Simulation summary

Task: estimate the PBEsol result for monoclinic NbTiGe2Si2 in C2, no. 5 (+1% uniaxial strain along [100], other dimensions held).
Answer: mean distance to the nearest neighbour 2.581 Å, shortest distance from Ge to its first shell of neighbours 2.567 Å and longest distance from Ge to its first shell of neighbours 3.291 Å

Task: estimate the r2SCAN+rVV10 result for NbReS2Te2 in Pmn21 (+2.4% biaxial strain in the (001) plane).
Answer: density of states within about 0.4 eV of the Fermi level 0.391 states/eV per atom

Q: What does GFN1-xTB (tight binding) give for monoclinic GeSi5N8 in Pm, no. 6 (-2% biaxial strain in the (001) plane)?
A: The calculated smallest direct gap is 4.188 eV.

Q: What does B3LYP give for hexagonal MoSnS4 in P-6m2, no. 187 (-2% biaxial strain in the (0001) plane)?
A: The calculated band gap is 1.3 eV.

Task: estimate the PBEsol result for tetragonal Ni6CoMn in P4/mmm, no. 123 (+1.6% biaxial strain in the (001) plane).
Answer: magnetic moment 1.1 μB/atom

Experiment gives TiPbO3 (P4mm) a volume of 12.62 Å³/atom (298 K, diffraction).
Task: estimate the PBEsol result for cubic TiPbO3 in Pm-3m, no. 221.
Answer: volume 12 Å³/atom

Q: What does r2SCAN give for tetragonal Zr2LaKO6 in I-42m, no. 121?
A: The lattice constant a is 5.746 Å, the lattice constant c is 8.416 Å, the density is 5.455 g/cm³, the mean distance to the nearest neighbour is 2.203 Å, the shortest distance from K to its first shell of neighbours is 2.777 Å and the longest distance from K to its first shell of neighbours is 3.561 Å.

Q: What does MACE-MPA-0 (machine-learned potential) give for rhombohedral GaAl4As4Bi in R3m, no. 160?
A: The volume is 25 Å³/atom.

Task: estimate the PBEsol result for rhombohedral Cr2OSe in R-3m, no. 166 (on the lattice of Mn2OSe).
Answer: calculated band gap 0.0 eV

Task: estimate the PBE result for monoclinic Ga3InN4 in Pm, no. 6 (-2% uniaxial strain along [010]) (remark: without LO-TO splitting).
Answer: highest zone-center phonon 670 cm-1

Q: What does PET-OMAD-S (machine-learned potential) give for tetragonal Cu2Mg3P2S in P4/mmm, no. 123?
A: The formation energy is -0.6 eV/atom.

Q: What does r2SCAN give for tetragonal BiZn3 in I4/mmm, no. 139 (on the lattice of Zn3Sn)?
A: The density of states within about 0.2 eV of the Fermi level is 0.273 states/eV per atom and the mean Fermi velocity is 14.62 10⁵ m/s.

Q: What does HSE06 give for monoclinic Bi2Sb2S3Te3 in C2/m, no. 12?
A: The calculated smallest direct gap is 0.495 eV.

Task: estimate the PET-MAD-S 1.6+D3(BJ) (machine-learned potential) result for trigonal Sn2TiS4Se2 in P-3m1, no. 164 (+1.6% biaxial strain in the (0001) plane).
Answer: volume 23 Å³/atom

Task: estimate the r2SCAN result for orthorhombic BiLiI4 in Imma, no. 74.
Answer: lattice constant a 8.631 Å, lattice constant b 8.847 Å, lattice constant c 12.32 Å, density 5.109 g/cm³, mean distance to the nearest neighbour 3.045 Å and shortest distance from Bi to its first shell of neighbours 3.065 Å

Q: What does PBE give for cubic InAgPdRe in F-43m, no. 216 (at 4 GPa)?
A: The density of states at the Fermi level is 0.461 states/eV per atom, the mean Fermi velocity is 5.242 10⁵ m/s, the spin polarisation near the Fermi level is 18.66 % and the largest spin moment on one atom is 1.808 μB.

Task: estimate the MS2 result for tetragonal GaYN2 in I41/amd, no. 141 (on the lattice of YAlN2).
Answer: calculated smallest direct gap 1.941 eV

Q: What does MACE-MPA-0 (machine-learned potential) give for VO2 in Pnma (+3.6% shear strain between [100] and [001]) (remark: doubtful: it relaxed to a cell whose proportions differ from the given one's by over 8%)?
A: The energy relative to the unstrained cell is 1.429 meV/atom and the shear stress is 0.747 GPa.

Task: estimate the MACE-MPA-0 (machine-learned potential) result for hexagonal AlCdHf4C2 in P-6m2, no. 187.
Answer: shear modulus (Hill average) 74.48 GPa, Young's modulus (Hill average) 186.5 GPa, elastic constant C11 245.2 GPa, elastic constant C12 83.20 GPa, elastic constant C13 66.71 GPa and elastic constant C33 209.6 GPa

Task: estimate the PET-MAD-S 1.6 (machine-learned potential) result for monoclinic Ti4Si3Ge in P2/m, no. 10 (-0.75% uniaxial strain along [100]) (remark: doubtful).
Answer: volume 15 Å³/atom

Q: What does PBE give for monoclinic Al2Mg3N4 in C2/c, no. 15 (+1% biaxial strain in the (100) plane)?
A: The electron effective mass is 0.26 m_e.

Task: estimate the PET-OMat-S (machine-learned potential) result for hexagonal ZrTiC2 in P63mc, no. 186.
Answer: lowest optical phonon at the zone centre (negative if imaginary) 112.2 cm⁻¹

Q: What does PBE0 give for monoclinic SnSiGe2 in Cm, no. 8 (-1% biaxial strain in the (001) plane)?
A: The calculated smallest direct gap is 1.253 eV.

Q: What does PBEsol give for monoclinic ZnMg2O3 in C2/m, no. 12 (-1% biaxial strain in the (001) plane)?
A: The volume is 9 Å³/atom.

Q: What does revTPSS give for rhombohedral CrTiCSi in R3m, no. 160 (at 6 GPa)?
A: The volume is 11 Å³/atom.

Q: What does WC give for spinel V2LiO4?
A: The magnetic moment is 0.4 μB/atom.

Task: estimate the rev-vdW-DF2 result for tetragonal PMnO3 in P4mm, no. 99 (remark: not the ground state).
Answer: formation energy -1.0 eV/atom

Q: What does PBE+D3(BJ) give for tetragonal Ga5Te3S2 in I4/mmm, no. 139 (at 2 GPa)?
A: The volume is 22 Å³/atom.

Task: estimate the PET-MAD-S 1.6 (machine-learned potential) result for tetragonal Ni2HfSi2 in I4/mmm, no. 139.
Answer: volume 13 Å³/atom

Task: estimate the PBEsol result for monoclinic AlGaScY2N5 in Cm, no. 8.
Answer: volume 12 Å³/atom

Q: What does PBEsol give for trigonal Sn3N4 in P31c, no. 159 (remark: doubtful: the gap is so narrow that the bands may be inverted)?
A: The hole mass (harmonic mean over directions) is 1.491 m_e.

In the lab, unstrained TiO2 (anatase, I41/amd) shows an electron mass of 1 m_e (approximate).
Q: What does PBEsol give for rutile TiO2 in P42/mnm, no. 136 (-0.75% biaxial strain in the (001) plane) (remark: doubtful)?
A: The electron effective mass is 0.83 m_e.